At the DFT-HSE06 level, 2H-tungsten(IV) telluride shows a computed band gap of 1.3 eV. When WTe2 (Pmn21) is measured, the band gap is 0.07 eV (nanostructure, 1 layer, micro-focus laser ARPES at 30-40 K).

According to r2SCAN+U, LiFeCrVO7 (#1) has a computed minimum direct band gap of 1.28 eV.

At the rev-vdW-DF2 level, RbTl4Br5 (#123) shows a net magnetic moment μ of 0.0 Bohr magnetons per atom.

At the DFT-HSE06 level, RbLu2ScO5 (C2/m) shows a computed band gap of 4.9 eV.

At the DFT-PBE level, Sc2RuB6 (#191) shows a K0 of 221 GPa.

At the PBEsol+DMFT at 600 K level, lanthanum manganese oxide (LaMnO3) (#62) (double counting: following, kelvin: 600) shows a magnetic-ion contribution to the states at the poorer edge of that gap of 0.0 %.

At the r2SCAN+rVV10 level, H3AsO4 (#1) (no spin) shows a crystallographic density Dx of 3.25 g/cm^3 and a crystal binding energy relative to isolated atoms of 3.83 eV atom⁻¹.

At the DFT-r2SCAN level, BeAlB (#216) shows a rigidity modulus of 143 GPa and an elastic modulus (E) of 322 GPa.

At the DD-r2SCANH with spin-orbit coupling level, RbLi2F3 (Pnma) shows a computed band gap of 12.8 eV.

According to DFT-PBE, CsRhAuAs (#129) has an average volume per atom of 27 A^3/atom.

At the DFT-r2SCAN level, GdCo2Ni3 (#191) shows a crystallographic density Dx of 9.24 g/cm^3, an energy relative to competing phases of 106 meV per atom, a crystal binding energy relative to isolated atoms of 4.68 eV atom⁻¹ and a density of states at the Fermi level of 1.38 per eV per atom.

According to DFT-r2SCAN, Hf2CdN (#194) has a net magnetic moment μ of 0.0 Bohr magnetons per atom.

At the r2SCAN+rVV10 level, RbNi3Te3 (Fmmm) shows a heat of formation of -0.4 eV atom⁻¹.

At the HSEsol level, thallium gallium selenide (TlGaSe2) (#119) shows a computed band gap of 1.2 eV. In experiments on TlGaSe2 (monoclinic, C2/c), the band gap is 1.95 eV (indirect).

According to DFT-r2SCAN, Mn5Co3As2 (#131) has a net magnetic moment μ of 1.4 Bohr magnetons per atom.

At the PBE with independent particles and HSE06's gap, where absorption reaches 1 per μm level, Ba3Er4O9 (#146) (gap: HSE06, wavelength: 589, thickness: 500) shows an absorption onset (α = 1 μm⁻¹) of 5.27 eV.

According to DFT-r2SCAN, Nb4Co8Al3Si (#139) has a largest atomic magnetic moment of 1.27 μB, a μ_0M_s of 0.51 T, an absolute value of the spin polarization at EF of 99 % and an E(lowest non-FM order) − E(FM) of 161 meV per magnetic atom.

At the DFT-r2SCAN level, Li3NbO4 (P-43m) shows a crystallographic density Dx of 3.26 g/cm^3, an energy relative to competing phases of 49 meV per atom and a crystal binding energy relative to isolated atoms of 5.39 eV atom⁻¹.

According to r2SCAN+D4, AgAuPS3 (#5) has a heat of formation of -0.2 eV atom⁻¹.

According to DFT-r2SCAN, LaI3 (P-6) has an average volume per atom of 51 A^3/atom.

According to DFT-r2SCAN, cubic perovskite strontium cobaltate (#221) has a computed band gap of 0.0 eV.

At the r2SCANh level, barium calcium tungsten oxide (Ba2CaWO6) (#12) shows a computed minimum direct band gap of 4.19 eV, a computed band-gap energy (incl. SOC) of 4.17 eV, a crystallographic density Dx of 6.70 g/cm^3 and an energy relative to competing phases of -70 meV per atom. Experimentally, Ba2CaWO6 (I4/m) has a band gap of 3.6 eV (powder, diffuse reflectance).

At the vdW-DF3-opt2 level, CsAcF4 (R-3m) shows a heat of formation of -3.9 eV atom⁻¹.

According to DFT-r2SCAN, Ca6NiZnSn (Immm) has a crystallographic density Dx of 3.03 g/cm^3, an energy relative to competing phases of 45 meV per atom, a crystal binding energy relative to isolated atoms of 2.72 eV atom⁻¹ and a density of states at the Fermi level of 0.54 per eV per atom.

At the r2SCAN+rVV10 level, beta-platinous iodide (#14) shows a net magnetic moment μ of 0.0 Bohr magnetons per atom.

At the DFT-r2SCAN level, Be2Al3B4 (P-3m1) shows a rigidity modulus of 94 GPa and an elastic modulus (E) of 234 GPa.

According to DFT-HSE06, BaAc2S4 (I-42d) has a computed band gap of 3.4 eV.

According to DFT-PBEsol, Ag2RaGeS4 (I222) has a heat of formation of -0.8 eV atom⁻¹.

At the DFT-PBE level, ThPaSb (P4/nmm) shows a crystallographic density Dx of 11.31 g/cm^3, an energy relative to competing phases of 119 meV per atom, a crystal binding energy relative to isolated atoms of 5.80 eV atom⁻¹ and a density of states at the Fermi level of 1.82 per eV per atom.

At the DFT-PBE level, hexagonal U2Mo shows a crystallographic density Dx of 17.18 g/cm^3, an energy relative to competing phases of 43 meV per atom, a crystal binding energy relative to isolated atoms of 6.24 eV atom⁻¹ and a density of states at the Fermi level of 1.61 per eV per atom.

According to r2SCAN+rVV10, tetragonal SrCuO2 has an average volume per atom of 13 A^3/atom.

According to DFT-r2SCAN, calcium carbodiimide (CaCN2) (#58) has a crystallographic density Dx of 2.41 g/cm^3, an energy relative to competing phases of 20 meV per atom and a crystal binding energy relative to isolated atoms of 5.82 eV atom⁻¹. Experiment gives CaCN2 (R-3m) a density of 2.29 g/cm³ (given as specific gravity).